Calculated properties

GGA-PBEsol run on tetragonal Ag1 Zn2 Zr3 (space group P4/mmm, tetragonal), -1.6% biaxial strain in the (001) plane finished: theoretical band gap = 0.00 eV
HSE06 run on zinc-blende ZnTe, +1.5% uniaxial strain along [111], other dimensions held finished: theoretical band gap = 2.13 eV [measured: unstrained ZnTe (F-43m): band gap 2.26 eV (298 K)]
LDA run on orthorhombic Al1 Pd2 (space group Cmc2_1, orthorhombic), on the lattice of Au2Al finished: theoretical band gap = 0.00 eV
HSE06 run on rhombohedral Ba1 O3 Sb1 (space group R-3, rhombohedral) (remark: doubtful: two programs disagree under PBEsol) finished: theoretical band gap = 1.65 eV [measured: Ba1 O3 Sb1 (breathing-distorted cubic perovskite, Fm-3m): smallest direct gap 2.54 eV (powder, 300 K, diffuse reflectance spectroscopy)]